Relaxed structures from a DFT study of interstitial K in GeSe (Pnma)

They can include metastable forms and reference structures, such as a clean host or a free molecule. Learned potentials proposed many of the starting structures, and made any amorphous part.

A periodic cell (Ge24KSe24, charge +1), relaxed in r2SCAN+rVV10 with forces of up to 0.11 eV/Å left:
49
Lattice="0 -3.7969 -9.0978 0 -11.3908 0 -10.9665 0 -4.5489" pbc="T T T"
Ge -10.044 -14.305 -12.925
Se -9.138 -8.51 -11.615
Se -9.382 -12.317 -11.404
Se -9.212 -4.82 -11.448
Ge -6.729 -4.688 -10.852
Ge -6.702 -8.543 -10.812
Ge -6.96 -12.287 -10.704
Ge -1.275 -12.282 -9.364
Ge -1.337 -8.436 -9.405
Ge -1.349 -4.864 -9.33
Se -7.118 -6.644 -9.181
Se -7.318 -10.388 -9.132
Se -7.188 -2.837 -9.127
Se -3.823 -12.324 -8.985
Se -3.845 -8.562 -9.022
Se -3.901 -4.755 -9.03
Ge -9.661 -6.54 -8.832
Ge -9.729 -2.894 -8.761
Ge -9.856 -10.482 -8.694
Ge -4.274 -2.865 -7.366
Ge -4.051 -10.437 -7.303
Ge -4.171 -6.686 -7.321
Se -9.503 -12.447 -7.078
Se -9.658 -8.461 -7.122
Se -9.389 -4.72 -7.05
Se -1.559 -10.48 -6.856
Se -1.66 -6.571 -6.833
Ge -7.311 -8.54 -6.665
Se -1.796 -2.863 -6.703
Ge -7.041 -12.305 -6.502
Ge -6.919 -4.706 -6.474
Ge -0.631 -8.501 -5.448
Ge -1.277 -12.336 -5.103
Ge -1.375 -4.752 -5.053
Se -7.802 -10.501 -4.941
Se -7.395 -6.622 -4.877
Se -7.096 -2.808 -4.777
Se -3.689 -12.277 -4.362
Se -3.781 -4.787 -4.376
K -5.526 -8.894 -4.344
Se -2.78 -8.531 -4.186
Ge -9.516 -2.816 -4.173
Ge -9.752 -6.651 -4.046
Ge -3.764 -6.702 -2.676
Ge -4.089 -2.843 -2.741
Ge -3.64 -10.44 -2.587
Se -1.651 -2.84 -2.066
Se -1.357 -10.529 -1.895
Se -1.431 -6.519 -1.932

A periodic cell (Ge24KSe24, charge -1), relaxed in r2SCAN+rVV10 with forces of up to 0.14 eV/Å left:
49
Lattice="0 -3.7969 -9.0978 0 -11.3908 0 -10.9665 0 -4.5489" pbc="T T T"
Ge -10.272 -14.275 -12.88
Se -9.101 -8.526 -11.656
Se -9.333 -4.835 -11.461
Se -9.473 -12.262 -11.4
Ge -6.858 -4.672 -10.904
Ge -7.039 -12.288 -10.809
Ge -6.609 -8.5 -10.808
Ge -1.325 -4.788 -9.477
Ge -1.353 -12.315 -9.408
Ge -1.433 -8.4 -9.401
Se -7.269 -10.395 -9.178
Se -3.933 -8.498 -9.186
Se -7.136 -6.617 -9.195
Se -3.863 -4.73 -9.163
Se -7.257 -2.821 -9.175
Se -3.837 -12.364 -9.095
Ge -9.823 -10.457 -8.782
Ge -9.659 -6.549 -8.792
Ge -9.762 -2.944 -8.685
Ge -4.219 -2.855 -7.481
Se -9.521 -12.412 -7.096
Ge -4.077 -9.904 -7.121
Se -9.598 -8.466 -7.119
Se -9.257 -4.747 -6.981
Se -1.71 -6.576 -6.895
Se -1.644 -10.374 -6.834
Ge -4.131 -7.349 -6.748
Se -1.796 -2.836 -6.651
Ge -7.248 -8.597 -6.572
Ge -7.062 -12.259 -6.472
Ge -6.723 -4.744 -6.405
Ge -0.634 -8.385 -5.447
Ge -1.461 -12.216 -5.029
Ge -1.439 -4.779 -5.048
Se -7.945 -10.481 -4.896
Se -7.19 -6.718 -4.783
Se -7.089 -2.784 -4.752
Se -3.831 -4.768 -4.386
Se -3.816 -12.273 -4.309
K -5.366 -9.417 -4.279
Se -2.753 -8.375 -4.167
Ge -9.528 -2.859 -4.217
Ge -9.625 -6.644 -4.127
Ge -4.072 -2.841 -2.753
Ge -3.777 -6.667 -2.655
Se -1.46 -10.454 -2.055
Se -1.614 -2.84 -2.131
Ge -3.91 -10.551 -1.906
Se -1.418 -6.502 -1.91

A periodic cell (Ge24KSe24, atomic moments summing to 0.5 μB), relaxed in r2SCAN+rVV10 with forces of up to 0.12 eV/Å left:
49
Lattice="0 -3.7969 -9.0978 0 -11.3908 0 -10.9665 0 -4.5489" pbc="T T T"
Ge -10.294 -14.259 -12.837
Se -9.106 -8.521 -11.632
Se -9.447 -12.266 -11.373
Se -9.329 -4.827 -11.442
Ge -6.862 -4.668 -10.885
Ge -6.995 -12.299 -10.822
Ge -6.642 -8.501 -10.807
Ge -1.313 -4.754 -9.481
Ge -1.32 -12.274 -9.432
Ge -1.348 -8.423 -9.419
Se -7.239 -10.405 -9.181
Se -7.114 -6.615 -9.178
Se -7.228 -2.817 -9.161
Se -3.843 -8.51 -9.055
Se -3.848 -4.7 -9.139
Se -3.822 -12.277 -9.01
Ge -9.79 -10.452 -8.798
Ge -9.64 -6.536 -8.806
Ge -9.732 -2.935 -8.718
Ge -4.246 -2.839 -7.457
Ge -4.033 -10.259 -7.294
Se -9.543 -12.408 -7.12
Se -9.616 -8.457 -7.144
Se -9.299 -4.741 -6.992
Se -1.687 -6.481 -6.917
Se -1.578 -10.422 -6.811
Ge -4.085 -7.27 -6.725
Ge -7.277 -8.581 -6.579
Se -1.817 -2.773 -6.604
Ge -7.12 -12.241 -6.45
Ge -6.798 -4.737 -6.405
Ge -0.644 -8.341 -5.457
Ge -1.398 -12.212 -4.976
Ge -1.42 -4.723 -5.022
Se -8.016 -10.467 -4.899
Se -7.221 -6.715 -4.784
Se -7.106 -2.78 -4.754
K -5.394 -9.504 -4.375
Se -3.837 -4.757 -4.4
Se -2.83 -8.35 -4.282
Se -3.79 -12.279 -4.208
Ge -9.535 -2.849 -4.19
Ge -9.645 -6.658 -4.089
Ge -3.82 -6.684 -2.707
Ge -4.098 -2.904 -2.699
Se -1.489 -10.394 -2.067
Se -1.631 -2.845 -2.105
Ge -3.917 -10.69 -2.038
Se -1.449 -6.506 -1.958

A periodic cell (Ge24KSe24, charge +1), relaxed in r2SCAN+rVV10:
49
Lattice="0 -3.7969 -9.0978 0 -11.3908 0 -10.9665 0 -4.5489" pbc="T T T"
Ge -9.762 -10.469 -13.141
Ge -10.088 -14.153 -12.988
Ge -9.808 -6.645 -13.005
K -6.431 -12.368 -11.469
Se -9.492 -12.299 -11.47
Se -9.253 -8.559 -11.446
Se -9.336 -4.721 -11.393
Ge -6.792 -4.68 -10.861
Ge -6.746 -8.522 -10.84
Se -3.288 -12.368 -9.216
Se -7.089 -6.593 -9.205
Se -7.316 -10.355 -9.094
Se -3.789 -8.577 -9.143
Se -3.796 -4.788 -9.132
Se -7.265 -2.894 -9.077
Ge -9.629 -6.602 -8.868
Ge -9.82 -10.382 -8.713
Ge -9.77 -2.92 -8.721
Ge -5.972 -12.262 -8.094
Ge -3.948 -2.824 -7.567
Ge -3.921 -10.504 -7.518
Ge -4.143 -6.693 -7.444
Se -9.451 -8.452 -7.087
Se -9.679 -12.353 -7.039
Se -9.492 -4.785 -7.04
Se -1.565 -10.39 -6.769
Se -1.676 -6.649 -6.767
Se -1.594 -2.933 -6.789
Ge -7.003 -8.526 -6.456
Ge -7.01 -4.693 -6.508
Ge -7.462 -12.311 -6.124
Ge -1.231 -12.365 -5.171
Ge -1.379 -8.511 -5.071
Ge -1.403 -4.785 -5.027
Se -7.299 -6.619 -4.761
Se -7.57 -10.386 -4.722
Se -7.316 -2.841 -4.673
Se -3.797 -12.375 -4.632
Se -3.851 -8.583 -4.564
Se -3.904 -4.765 -4.62
Ge -4.247 -2.851 -2.969
Ge -3.987 -10.56 -2.916
Ge -4.024 -6.6 -2.876
Se -1.549 -10.51 -2.37
Se -1.572 -6.593 -2.407
Se -1.784 -2.881 -2.329
Ge -0.868 -8.555 -0.824
Ge -1.3 -4.742 -0.661
Ge -1.314 -1.017 -0.647

A periodic cell (Ge24KSe24, charge -1), relaxed in r2SCAN+rVV10 with forces of up to 0.10 eV/Å left:
49
Lattice="0 -3.7969 -9.0978 0 -11.3908 0 -10.9665 0 -4.5489" pbc="T T T"
Ge -9.899 -10.367 -13.157
Ge -10.055 -14.184 -13.036
K -6.814 -12.41 -11.82
Se -9.724 -12.238 -11.531
Se -9.359 -8.407 -11.545
Se -9.045 -4.648 -11.461
Ge -6.895 -8.503 -10.885
Ge -6.459 -4.669 -10.737
Ge -1.42 -4.927 -9.676
Ge -1.52 -8.629 -9.62
Ge -5.138 -11.904 -9.458
Se -7.451 -10.286 -9.231
Se -7.09 -6.579 -9.179
Se -6.78 -2.711 -9.092
Se -3.945 -8.746 -8.962
Ge -9.648 -6.347 -9.039
Se -3.829 -4.836 -8.879
Ge -9.384 -2.669 -8.947
Ge -9.886 -10.325 -8.767
Se -2.948 -12.627 -8.675
Ge -4.154 -6.794 -7.277
Ge -4.161 -10.741 -7.249
Se -9.573 -8.324 -7.221
Se -9.454 -4.558 -7.231
Se -9.499 -12.306 -7.122
Ge -3.886 -3.076 -6.947
Se -1.691 -6.739 -6.675
Se -1.635 -10.371 -6.576
Ge -7.152 -8.458 -6.554
Ge -7.073 -12.205 -6.548
Ge -7.009 -4.648 -6.549
Se -1.441 -3.096 -6.512
Ge -1.252 -12.354 -4.996
Se -7.662 -10.376 -4.934
Ge -1.459 -8.558 -4.937
Se -7.454 -6.532 -4.85
Ge -1.535 -4.968 -4.804
Se -4.054 -4.81 -4.767
Se -7.193 -2.743 -4.832
Se -3.813 -12.398 -4.536
Se -3.994 -8.605 -4.42
Ge -9.592 -2.678 -4.078
Ge -4.401 -2.973 -3.038
Ge -4.064 -10.529 -2.797
Ge -4.255 -6.835 -2.569
Se -1.617 -10.592 -2.273
Se -1.943 -2.993 -2.255
Se -1.813 -6.717 -2.211
Ge -0.666 -8.617 -0.868

A periodic cell (Ge24KSe24, charge +1), relaxed in HSE06:
49
Lattice="0 -3.7969 -9.0978 0 -11.3908 0 -10.9665 0 -4.5489" pbc="T T T"
Ge -9.766 -10.443 -13.138
Ge -10.046 -14.298 -12.918
Se -9.146 -8.502 -11.616
Se -9.399 -12.315 -11.396
Se -9.227 -4.808 -11.436
Ge -6.714 -8.534 -10.797
Ge -6.757 -4.688 -10.83
Ge -6.977 -12.287 -10.702
Ge -1.28 -12.29 -9.369
Ge -1.321 -8.43 -9.416
Ge -1.36 -4.874 -9.34
Se -7.132 -6.639 -9.164
Se -7.325 -10.387 -9.127
Se -7.206 -2.832 -9.116
Se -3.794 -12.327 -8.994
Se -3.809 -8.563 -9.032
Se -3.894 -4.761 -9.033
Ge -9.656 -6.52 -8.822
Ge -9.726 -2.892 -8.755
Ge -9.829 -10.498 -8.694
Ge -4.255 -2.863 -7.375
Ge -4.031 -10.441 -7.318
Ge -4.142 -6.689 -7.335
Se -9.499 -12.445 -7.078
Se -9.685 -8.458 -7.138
Se -9.394 -4.712 -7.041
Se -1.544 -10.486 -6.863
Se -1.646 -6.576 -6.835
Ge -7.348 -8.534 -6.676
Se -1.786 -2.868 -6.715
Ge -7.053 -12.299 -6.502
Ge -6.933 -4.698 -6.467
Ge -0.646 -8.509 -5.45
Ge -1.271 -12.35 -5.108
Ge -1.364 -4.752 -5.06
Se -7.825 -10.486 -4.961
Se -7.428 -6.632 -4.893
Se -7.12 -2.795 -4.785
Se -3.66 -12.278 -4.355
K -5.535 -8.891 -4.351
Se -3.755 -4.803 -4.367
Se -2.781 -8.542 -4.159
Ge -9.534 -2.801 -4.167
Ge -3.742 -6.708 -2.667
Ge -4.078 -2.849 -2.749
Ge -3.62 -10.448 -2.578
Se -1.649 -2.842 -2.074
Se -1.339 -10.538 -1.89
Se -1.418 -6.525 -1.928

A periodic cell (Ge24KSe24, net moment 1 μB), relaxed in HSE06 with forces of up to 0.11 eV/Å left:
49
Lattice="0 -3.7969 -9.0978 0 -11.3908 0 -10.9665 0 -4.5489" pbc="T T T"
Ge -10.281 -14.254 -12.833
Se -9.107 -8.516 -11.633
Se -9.464 -12.258 -11.369
Se -9.337 -4.823 -11.44
Ge -6.882 -4.668 -10.854
Ge -7.011 -12.295 -10.811
Ge -6.656 -8.503 -10.795
Ge -1.312 -4.778 -9.492
Ge -1.323 -12.26 -9.444
Ge -1.335 -8.412 -9.413
Se -7.263 -10.401 -9.175
Se -7.125 -6.618 -9.173
Se -3.825 -8.529 -9.065
Se -3.83 -4.698 -9.147
Se -7.243 -2.808 -9.146
Se -3.803 -12.295 -9.024
Ge -9.781 -10.453 -8.783
Ge -9.634 -6.516 -8.803
Ge -9.734 -2.935 -8.718
Ge -4.245 -2.839 -7.462
Ge -4.018 -10.278 -7.302
Se -9.628 -8.443 -7.152
Se -9.543 -12.413 -7.121
Se -9.297 -4.734 -6.989
Se -1.678 -6.489 -6.921
Se -1.566 -10.409 -6.811
Ge -4.06 -7.292 -6.762
Ge -7.292 -8.576 -6.584
Se -1.819 -2.777 -6.613
Ge -7.134 -12.241 -6.448
Ge -6.81 -4.736 -6.392
Ge -0.669 -8.333 -5.459
Ge -1.394 -12.213 -4.984
Ge -1.425 -4.738 -5.038
Se -8.025 -10.457 -4.918
Se -7.249 -6.723 -4.792
Se -7.12 -2.771 -4.756
K -5.394 -9.507 -4.376
Se -3.83 -4.766 -4.402
Se -2.836 -8.348 -4.262
Se -3.766 -12.283 -4.197
Ge -9.541 -2.84 -4.185
Ge -9.656 -6.652 -4.088
Ge -3.8 -6.673 -2.698
Ge -4.081 -2.908 -2.698
Se -1.619 -2.86 -2.115
Ge -3.892 -10.699 -2.037
Se -1.475 -10.403 -2.048
Se -1.442 -6.486 -1.954

A periodic cell (Ge24KSe24, charge -1), relaxed in HSE06:
49
Lattice="0 -3.7969 -9.0978 0 -11.3908 0 -10.9665 0 -4.5489" pbc="T T T"
Ge -10.249 -14.271 -12.88
Se -9.109 -8.52 -11.662
Se -9.339 -4.825 -11.454
Se -9.488 -12.262 -11.392
Ge -6.873 -4.68 -10.88
Ge -7.053 -12.281 -10.796
Ge -6.635 -8.496 -10.799
Ge -1.331 -4.813 -9.477
Ge -1.347 -12.306 -9.425
Ge -1.436 -8.392 -9.392
Se -7.301 -10.387 -9.173
Se -3.925 -8.496 -9.18
Se -7.145 -6.613 -9.189
Se -3.856 -4.741 -9.172
Se -7.276 -2.817 -9.163
Se -3.815 -12.38 -9.116
Ge -9.818 -10.462 -8.762
Ge -9.652 -6.532 -8.787
Ge -9.76 -2.942 -8.679
Ge -4.198 -2.859 -7.496
Se -9.526 -12.417 -7.092
Ge -4.059 -9.915 -7.12
Se -9.612 -8.454 -7.129
Se -9.251 -4.747 -6.978
Se -1.708 -6.594 -6.891
Se -1.627 -10.355 -6.834
Ge -4.128 -7.342 -6.786
Se -1.785 -2.843 -6.673
Ge -7.262 -8.588 -6.583
Ge -7.078 -12.267 -6.481
Ge -6.739 -4.745 -6.39
Ge -0.66 -8.381 -5.444
Ge -1.436 -4.795 -5.066
Ge -1.451 -12.222 -5.044
Se -7.956 -10.476 -4.936
Se -7.228 -6.727 -4.796
Se -7.112 -2.776 -4.758
Se -3.818 -4.772 -4.388
Se -3.785 -12.286 -4.311
K -5.37 -9.434 -4.27
Ge -9.544 -2.846 -4.215
Se -2.757 -8.373 -4.142
Ge -9.647 -6.644 -4.123
Ge -4.045 -2.838 -2.752
Ge -3.748 -6.65 -2.65
Se -1.596 -2.852 -2.135
Se -1.437 -10.467 -2.04
Ge -3.875 -10.535 -1.876
Se -1.404 -6.489 -1.906

A periodic cell (Ge24KSe24, charge +1), relaxed in HSE06:
49
Lattice="0 -3.7969 -9.0978 0 -11.3908 0 -10.9665 0 -4.5489" pbc="T T T"
Ge -9.762 -10.453 -13.143
Ge -10.08 -14.163 -12.985
Ge -9.799 -6.646 -12.987
K -6.444 -12.357 -11.45
Se -9.519 -12.294 -11.486
Se -9.26 -8.56 -11.432
Se -9.347 -4.719 -11.391
Ge -6.762 -8.521 -10.818
Ge -6.818 -4.69 -10.838
Se -3.296 -12.372 -9.226
Se -3.779 -8.586 -9.158
Se -7.105 -6.596 -9.187
Se -7.324 -10.347 -9.076
Se -3.79 -4.79 -9.148
Se -7.286 -2.902 -9.059
Ge -9.637 -6.584 -8.853
Ge -9.813 -10.381 -8.697
Ge -9.777 -2.923 -8.717
Ge -5.983 -12.26 -8.099
Ge -3.935 -2.825 -7.581
Ge -3.886 -10.511 -7.538
Ge -4.132 -6.697 -7.458
Se -9.468 -8.437 -7.087
Se -9.699 -12.363 -7.04
Se -9.503 -4.77 -7.03
Se -1.542 -10.398 -6.772
Se -1.672 -6.657 -6.773
Se -1.583 -2.936 -6.793
Ge -7.02 -8.518 -6.461
Ge -7.03 -4.697 -6.494
Ge -7.489 -12.297 -6.125
Ge -1.231 -12.37 -5.166
Ge -1.366 -8.516 -5.077
Ge -1.392 -4.795 -5.037
Se -7.306 -6.622 -4.766
Se -7.589 -10.372 -4.726
Se -7.333 -2.825 -4.67
Se -3.762 -12.371 -4.623
Se -3.824 -8.582 -4.562
Se -3.877 -4.773 -4.623
Ge -4.233 -2.858 -2.982
Ge -3.969 -10.558 -2.919
Ge -3.993 -6.599 -2.888
Se -1.532 -10.517 -2.373
Se -1.549 -6.59 -2.413
Se -1.776 -2.888 -2.34
Ge -0.892 -8.552 -0.831
Ge -1.303 -4.74 -0.667
Ge -1.318 -1.03 -0.654

A periodic cell (Ge24KSe24, charge -1), relaxed in HSE06:
49
Lattice="0 -3.7969 -9.0978 0 -11.3908 0 -10.9665 0 -4.5489" pbc="T T T"
Ge -9.91 -10.351 -13.146
Ge -10.053 -14.205 -13.024
K -6.843 -12.399 -11.839
Se -9.759 -12.241 -11.53
Se -9.367 -8.409 -11.519
Se -9.072 -4.654 -11.448
Ge -6.911 -8.504 -10.866
Ge -6.516 -4.665 -10.727
Ge -1.427 -4.921 -9.673
Ge -1.538 -8.623 -9.617
Ge -5.135 -11.892 -9.466
Se -7.453 -10.276 -9.209
Se -7.1 -6.574 -9.167
Se -6.774 -2.718 -9.083
Se -3.947 -8.778 -8.96
Ge -9.638 -6.372 -9.012
Se -3.825 -4.832 -8.88
Ge -9.371 -2.669 -8.948
Ge -9.874 -10.332 -8.768
Se -2.957 -12.617 -8.689
Ge -4.165 -6.793 -7.286
Ge -4.133 -10.767 -7.224
Se -9.577 -8.331 -7.225
Se -9.434 -4.551 -7.237
Se -9.485 -12.314 -7.134
Ge -3.893 -3.069 -6.955
Se -1.703 -6.741 -6.683
Se -1.626 -10.371 -6.573
Ge -7.17 -8.454 -6.558
Ge -6.995 -4.643 -6.556
Ge -7.071 -12.209 -6.544
Se -1.449 -3.086 -6.526
Ge -1.232 -12.361 -5.011
Se -7.684 -10.367 -4.943
Ge -1.44 -8.548 -4.94
Se -7.486 -6.529 -4.869
Ge -1.546 -4.96 -4.825
Se -4.05 -4.8 -4.774
Se -7.202 -2.742 -4.839
Se -3.775 -12.39 -4.524
Se -3.95 -8.611 -4.411
Ge -9.588 -2.689 -4.067
Ge -4.382 -2.972 -3.04
Ge -4.028 -10.524 -2.78
Ge -4.232 -6.822 -2.594
Se -1.584 -10.59 -2.289
Se -1.944 -2.996 -2.257
Se -1.789 -6.723 -2.217
Ge -0.697 -8.619 -0.869

A periodic cell (Ge24KSe24, charge +1), relaxed in DD-RSH-CAM:
49
Lattice="0 -3.7969 -9.0978 0 -11.3908 0 -10.9665 0 -4.5489" pbc="T T T"
Ge -9.776 -10.446 -13.136
Ge -10.06 -14.299 -12.913
Se -9.143 -8.501 -11.617
Se -9.401 -12.315 -11.386
Se -9.222 -4.81 -11.433
Ge -6.7 -8.533 -10.792
Ge -6.743 -4.686 -10.826
Ge -6.969 -12.286 -10.697
Ge -1.27 -12.29 -9.368
Ge -1.313 -8.43 -9.416
Ge -1.351 -4.874 -9.338
Se -7.13 -6.64 -9.156
Se -7.328 -10.384 -9.12
Se -7.206 -2.831 -9.107
Se -3.794 -12.327 -9.001
Se -3.811 -8.566 -9.039
Se -3.897 -4.76 -9.042
Ge -9.665 -6.518 -8.823
Ge -9.736 -2.893 -8.752
Ge -9.842 -10.496 -8.691
Ge -4.269 -2.864 -7.381
Ge -4.039 -10.444 -7.319
Ge -4.154 -6.691 -7.34
Se -9.501 -12.447 -7.073
Se -9.688 -8.455 -7.134
Se -9.395 -4.712 -7.033
Se -1.54 -10.484 -6.871
Se -1.647 -6.577 -6.84
Ge -7.342 -8.532 -6.683
Se -1.79 -2.87 -6.718
Ge -7.046 -12.297 -6.501
Ge -6.923 -4.698 -6.464
Ge -0.629 -8.507 -5.452
Ge -1.261 -12.349 -5.111
Ge -1.361 -4.753 -5.058
Se -7.831 -10.485 -4.959
Se -7.43 -6.633 -4.891
Se -7.112 -2.793 -4.78
Se -3.66 -12.276 -4.36
K -5.536 -8.891 -4.354
Se -3.762 -4.805 -4.372
Se -2.777 -8.541 -4.164
Ge -9.537 -2.8 -4.172
Ge -4.09 -2.849 -2.753
Ge -3.748 -6.709 -2.665
Ge -3.625 -10.449 -2.575
Se -1.652 -2.843 -2.079
Se -1.336 -10.538 -1.893
Se -1.417 -6.525 -1.931

A periodic cell (Ge24KSe24, net moment 1 μB), relaxed in DD-RSH-CAM:
49
Lattice="0 -3.7969 -9.0978 0 -11.3908 0 -10.9665 0 -4.5489" pbc="T T T"
Ge -10.297 -14.254 -12.832
Se -9.107 -8.516 -11.634
Se -9.469 -12.259 -11.363
Se -9.335 -4.822 -11.437
Ge -6.871 -4.668 -10.855
Ge -7.007 -12.293 -10.809
Ge -6.644 -8.5 -10.792
Ge -1.305 -4.775 -9.495
Ge -1.315 -12.261 -9.443
Ge -1.326 -8.412 -9.413
Se -7.263 -10.396 -9.168
Se -7.123 -6.618 -9.165
Se -3.825 -8.527 -9.065
Se -3.833 -4.708 -9.143
Se -7.243 -2.809 -9.141
Se -3.806 -12.298 -9.029
Ge -9.792 -10.453 -8.786
Ge -9.641 -6.516 -8.804
Ge -9.742 -2.935 -8.717
Ge -4.258 -2.843 -7.459
Ge -4.023 -10.286 -7.303
Se -9.63 -8.444 -7.15
Se -9.546 -12.411 -7.119
Se -9.296 -4.733 -6.983
Se -1.673 -6.486 -6.926
Se -1.561 -10.411 -6.82
Ge -4.063 -7.288 -6.756
Ge -7.287 -8.573 -6.588
Se -1.822 -2.776 -6.613
Ge -7.128 -12.244 -6.449
Ge -6.799 -4.735 -6.392
Ge -0.651 -8.335 -5.466
Ge -1.386 -12.21 -4.982
Ge -1.417 -4.737 -5.033
Se -8.031 -10.459 -4.918
Se -7.246 -6.722 -4.788
Se -7.114 -2.772 -4.749
K -5.396 -9.51 -4.376
Se -3.834 -4.767 -4.409
Se -2.834 -8.345 -4.272
Se -3.766 -12.28 -4.2
Ge -9.546 -2.837 -4.191
Ge -9.663 -6.656 -4.09
Ge -3.806 -6.671 -2.695
Ge -4.091 -2.91 -2.699
Se -1.478 -10.398 -2.055
Se -1.622 -2.861 -2.119
Ge -3.902 -10.699 -2.032
Se -1.438 -6.487 -1.958

A periodic cell (Ge24KSe24, charge -1), relaxed in DD-RSH-CAM:
49
Lattice="0 -3.7969 -9.0978 0 -11.3908 0 -10.9665 0 -4.5489" pbc="T T T"
Ge -10.265 -14.271 -12.876
Se -9.107 -8.519 -11.661
Se -9.336 -4.826 -11.451
Se -9.491 -12.261 -11.382
Ge -6.861 -4.676 -10.881
Ge -7.046 -12.281 -10.795
Ge -6.62 -8.494 -10.793
Ge -1.322 -4.808 -9.481
Ge -1.339 -12.307 -9.426
Ge -1.424 -8.392 -9.396
Se -7.303 -10.386 -9.166
Se -3.921 -8.5 -9.178
Se -7.144 -6.612 -9.182
Se -3.859 -4.746 -9.167
Se -7.276 -2.815 -9.156
Se -3.818 -12.376 -9.114
Ge -9.83 -10.461 -8.763
Ge -9.659 -6.532 -8.787
Ge -9.77 -2.944 -8.677
Ge -4.215 -2.862 -7.492
Se -9.53 -12.417 -7.088
Ge -4.063 -9.938 -7.128
Se -9.615 -8.453 -7.123
Se -9.25 -4.747 -6.972
Se -1.701 -6.59 -6.902
Se -1.621 -10.361 -6.848
Ge -4.127 -7.336 -6.778
Se -1.791 -2.843 -6.671
Ge -7.257 -8.588 -6.589
Ge -7.072 -12.266 -6.481
Ge -6.725 -4.743 -6.388
Ge -0.64 -8.382 -5.454
Ge -1.43 -4.795 -5.062
Ge -1.443 -12.219 -5.043
Se -7.962 -10.475 -4.933
Se -7.224 -6.728 -4.792
Se -7.105 -2.773 -4.749
Se -3.824 -4.774 -4.393
Se -3.786 -12.28 -4.311
K -5.372 -9.434 -4.274
Se -2.754 -8.368 -4.154
Ge -9.546 -2.846 -4.22
Ge -9.651 -6.647 -4.123
Ge -4.059 -2.841 -2.753
Ge -3.758 -6.651 -2.646
Se -1.601 -2.852 -2.143
Se -1.446 -10.462 -2.049
Ge -3.889 -10.537 -1.879
Se -1.402 -6.49 -1.913

A periodic cell (Ge24KSe24, charge +1), relaxed in DD-RSH-CAM:
49
Lattice="0 -3.7969 -9.0978 0 -11.3908 0 -10.9665 0 -4.5489" pbc="T T T"
Ge -9.769 -10.452 -13.144
Ge -10.095 -14.164 -12.982
Ge -9.812 -6.646 -12.988
K -6.452 -12.356 -11.45
Se -9.522 -12.293 -11.48
Se -9.26 -8.559 -11.43
Se -9.348 -4.72 -11.387
Ge -6.75 -8.522 -10.821
Ge -6.805 -4.689 -10.843
Se -3.285 -12.37 -9.23
Se -3.781 -8.584 -9.163
Se -7.101 -6.595 -9.186
Se -3.79 -4.794 -9.151
Se -7.328 -10.348 -9.073
Se -7.285 -2.902 -9.06
Ge -9.643 -6.585 -8.86
Ge -9.826 -10.379 -8.701
Ge -9.786 -2.925 -8.72
Ge -5.974 -12.26 -8.102
Ge -3.939 -2.826 -7.585
Ge -3.889 -10.508 -7.536
Ge -4.143 -6.699 -7.456
Se -9.466 -8.436 -7.086
Se -9.702 -12.362 -7.041
Se -9.504 -4.771 -7.03
Se -1.539 -10.397 -6.77
Se -1.672 -6.656 -6.775
Se -1.582 -2.938 -6.792
Ge -7.01 -8.519 -6.461
Ge -7.021 -4.695 -6.498
Ge -7.49 -12.298 -6.117
Ge -1.22 -12.371 -5.162
Ge -1.361 -8.514 -5.073
Ge -1.385 -4.796 -5.031
Se -7.305 -6.621 -4.763
Se -7.594 -10.369 -4.717
Se -7.331 -2.831 -4.662
Se -3.765 -12.373 -4.629
Se -3.829 -8.582 -4.564
Se -3.881 -4.772 -4.63
Ge -4.244 -2.859 -2.984
Ge -3.973 -10.561 -2.92
Ge -4 -6.596 -2.888
Se -1.528 -10.515 -2.374
Se -1.549 -6.589 -2.417
Se -1.779 -2.889 -2.339
Ge -0.872 -8.548 -0.832
Ge -1.292 -4.743 -0.663
Ge -1.307 -1.029 -0.651

A periodic cell (Ge24KSe24, charge -1), relaxed in DD-RSH-CAM:
49
Lattice="0 -3.7969 -9.0978 0 -11.3908 0 -10.9665 0 -4.5489" pbc="T T T"
Ge -9.922 -10.351 -13.142
Ge -10.069 -14.205 -13.018
K -6.85 -12.4 -11.84
Se -9.764 -12.24 -11.519
Se -9.364 -8.41 -11.511
Se -9.064 -4.654 -11.445
Ge -6.897 -8.509 -10.86
Ge -6.495 -4.668 -10.722
Ge -1.418 -4.917 -9.673
Ge -1.531 -8.62 -9.62
Ge -5.138 -11.896 -9.469
Se -7.455 -10.288 -9.201
Se -7.094 -6.579 -9.16
Se -6.778 -2.715 -9.079
Se -3.947 -8.776 -8.963
Ge -9.644 -6.369 -9.019
Se -3.827 -4.83 -8.883
Ge -9.385 -2.67 -8.948
Ge -9.886 -10.333 -8.763
Se -2.951 -12.617 -8.69
Ge -4.172 -6.791 -7.284
Ge -4.142 -10.766 -7.218
Se -9.573 -8.33 -7.223
Se -9.436 -4.552 -7.234
Se -9.492 -12.318 -7.126
Ge -3.899 -3.069 -6.954
Se -1.698 -6.739 -6.691
Se -1.631 -10.369 -6.579
Ge -7.158 -8.455 -6.557
Ge -6.986 -4.644 -6.559
Ge -7.068 -12.209 -6.545
Se -1.451 -3.091 -6.529
Ge -1.222 -12.362 -5.013
Se -7.693 -10.368 -4.941
Ge -1.433 -8.547 -4.944
Se -7.488 -6.527 -4.866
Ge -1.536 -4.965 -4.822
Se -4.052 -4.81 -4.778
Se -7.196 -2.742 -4.837
Se -3.777 -12.389 -4.53
Se -3.954 -8.607 -4.42
Ge -9.592 -2.691 -4.067
Ge -4.396 -2.974 -3.042
Ge -4.034 -10.52 -2.779
Ge -4.229 -6.811 -2.603
Se -1.582 -10.586 -2.295
Se -1.946 -2.992 -2.263
Se -1.782 -6.718 -2.227
Ge -0.682 -8.614 -0.871
